rVV10 predicts that ordered GaTe₀.₅Se₀.₅ (space group Pm, No. 6) (remark: doubtful: the gap is so narrow that the bands may be crossed or inverted) has a theoretical band gap of 0.09 eV. Measurements on GaTe0.5Se0.5 (alloy, monoclinic, C2/m) find a band gap of 1.8 eV (nanostructure, photoluminescence).
HSEsol gives NbLa₂KO₆ (space group C2/m, No. 12) ((001) biaxial strain, ε = -1%) a theoretical band gap of 5.22 eV.